DFT results

formula & space group & system & method & remark & ω$_{max}$(Γ) [cm⁻¹] & measured \\
\hline
Ba$_{2}$TiSnO$_{6}$ & No. 225 & at 2 GPa & GGA-PBEsol & without LO-TO splitting & 761 & - \\
B2 cobalt monoaluminide & No. 221 & -1% uniaxial strain along [111] & EAM (force field) & without LO-TO splitting & 395 & - \\
NbVN2 & Pmm2 & - & PET-OMat-S (machine-learned potential) & without LO-TO splitting & 653 & - \\
ZnSiN2 & P3m1 & +2% biaxial strain in the (11-20) plane & GGA-PBE & without LO-TO splitting & 957 & - \\
α-lithium metaaluminate & - & - & GGA-PBEsol & without LO-TO splitting & 716 & - \\
TiAl2 & Cmmm & -1% uniaxial strain along [010] & GGA-PBE & without LO-TO splitting & 348 & - \\
B3 aluminium phosphide & - & - & PBE+D3 & without LO-TO splitting & 435 & zone-centre TO phonon = 13.2 THz \\
Cd$_{2}$ZnTe$_{3}$ & No. 119 & -3% uniaxial strain along [001], other dimensions held & PET-OMAD-S+D3(BJ) (machine-learned potential) & without LO-TO splitting & 197 & - \\
HfNiSi & F-43m & +1.5% uniaxial strain along [001] & optB86b-vdW & without LO-TO splitting & 307 & - \\
Hf$_{2}$ZrV$_{2}$O$_{10}$ & No. 160 & - & PET-OMat-S (machine-learned potential) & without LO-TO splitting & 623 & - \\
HfSiO4 & I41/amd & +3.6% uniaxial strain along [100], other dimensions held & PET-MAD-S 1.6 (machine-learned potential) & without LO-TO splitting & 968 & unstrained HfSiO4 (I41/amd): highest zone-centre phonon = 1022 cm⁻¹ (powder, Raman spectroscopy) \\
SrHBr & P4/nmm & on the lattice of SrHI & PBE+D3(BJ) & without LO-TO splitting & 882 & - \\